Computed values

formula  space group  case  theory  remark  result  lab value
MoSeTe  P-6m2  neutral vacant Te site, calculated in a cell of 24 atoms  PBE0@PBE  -  calculated maximum gap around the Fermi energy 1.317 eV; calculated HOMO-LUMO gap 1.317 eV  -
VWS4  C2/m  -  PBE+D3(BJ)  -  average interlayer spacing 5.902 Å  -
InSb (indium(III) antimonide)  Cmc21  Ti atom occupying an In lattice site, doped with 12.5% titanium and biaxially strained by +3.6% in the (11-20) plane  PBE  -  M_tot per cell 0.969 μ_B; largest local magnetic moment (spin contribution) 0.816 μ_B  -
Li2ZrN2 (lithium zirconium nitride)  P-3m1  neutral vacant N site, supercell size: 45 atoms, reference: pure elements  MACE-MPA-0 (machine-learned potential)  -  energy of formation 2.83 eV  -
ordered SnS1.5Se0.5  P-1  neutral Se interstitial, calculated in a cell of 24 atoms  LDA  -  calculated HOMO-LUMO gap 0.000 eV  -
ordered Mg0.5Zn0.25Hg0.25S0.25Te0.75  Pmm2  -  PET-MAD-S 1.6 (machine-learned potential)  -  B0 42 GPa  -
Rh (rhodium metal)  -  -  PET-OMAD-S (machine-learned potential)  -  B0 275 GPa  bulk modulus 282 GPa (298 K)
TaSiC2  P63mc  neutral Si on the C site (3-fold site), supercell size: 32 atoms, reference: pure elements  PBEsol  doubtful: it includes the strain energy of another functional's geometry  energy of formation 1.47 eV  -
MgZnO2  Cm  La substituting for Mg, under -2% of biaxial strain in the (10-10) plane ({211} on the underlying cubic axes), 25% La  PBE  -  calculated maximum gap around the Fermi energy 1.194 eV; calculated HOMO-LUMO gap 0.000 eV  MgZnO2 (alloy, P63mc): band gap 4.5 eV (film)
InS  -  Sb substituting for S in a sheet, 25% Sb  r2SCAN+D3(BJ)  doubtful  WF 6.36 eV  -
NbW2MoSe8  Pmm2  neutral Se vacancy (site 1 of 4), 24-atom cell  PBE+D3(BJ)  doubtful  near-Fermi-level density of states (DOS, window half-width ≈ 0.4 eV) 0.331 states/eV per atom  -
GaTlZnO4(11-20) slab  R3m  6.8 Å thick  PBE+D3(BJ)  doubtful: it includes the strain energy of another functional's geometry  surface energy per unit area 1.02 J/m²  -